Calculated properties

Experimentally, CrB (Cmcm) has a volume of 8.55 Å³/atom (diffraction). r2SCAN meta-GGA predicts that tetragonal CrB [I41/amd] has a cell volume per atom of 8.2 A^3/atom.
r2SCAN+U+rVV10 gives Rb2FeCl4 [Fmmm] a crystallographic density Dx of 3.12 g/cm^3 and an energy above the convex hull of competing phases of 9 meV atom⁻¹.
HSE06 hybrid DFT gives Zn4N2ICl [Pmn21] a calculated smallest valence-to-conduction band separation at the same k-point of 3.43 eV.
r2SCAN meta-GGA gives La3Mg4Ag2 [P-62m] a crystallographic density Dx of 4.93 g/cm^3, an energy above the convex hull of competing phases of 36 meV atom⁻¹, a cohesive energy of the solid of 2.90 eV per atom and a Fermi-level density of states of 0.97 per eV per atom.